Calculated properties

| Formula | Space group | System | Method | Volume per atom [Å³ per atom] | experiment |
|---|---|---|---|---|---|
| intermetallic Al$_2$Au | I4/mcm, No. 140 | at a pressure of 9 GPa | GGA-PBEsol | 16.0 | Al2Au (Fm-3m) at ambient pressure: volume 18.00 Å³/atom (diffraction) |
| FeCo7 | Cmm2 | - | GGA-PBE | 10.9 | - |
| TiMoS3 | P21/m | -1.5% biaxial strain in the (001) plane | GGA-PBEsol | 15.8 | - |
| intermetallic CoFe | Cmmm, No. 65 | +3% axial strain in the [100] direction | GGA-PBEsol | 11.1 | unstrained CoFe (Pm-3m): volume 11.66 Å³/atom (diffraction) |
| SnGe6Pb | P3m1 | +2.25% biaxial strain in the (0001) plane | AM05 | 27.6 | - |
| TaNbC (tantalum niobium carbide) | P3m1, No. 156 | P3m1 site ordering, fraction of unlike pairs = 33% | GGA-PBEsol | 13.7 | - |
| BeCo | Pm-3m | - | MACE-MPA-0 (machine-learned potential) | 8.7 | volume 8.85 Å³/atom (diffraction) |
| intermetallic Gd$_3$AuCu$_2$ | Fd$\bar{3}$m, No. 227 | - | PBE+U | 22.4 | - |
| TaNbN2 | Pmmn | - | r²SCAN | 10.7 | - |
| ordered Ge$_{0.2}$Si$_{0.8}$C | I$\bar{4}$m2, No. 119 | +0.8% equibiaxial strain in (001) | GGA-PBE | 10.9 | - |
| intermetallic LaPd$_2$In | P6$_3$/mmc, No. 194 | - | r²SCAN | 22.1 | volume 21.84 Å³/atom (293 K, diffraction) |
| intermetallic CoNi$_2$Pd | P3m1, No. 156 | - | GGA-PBEsol | 11.7 | - |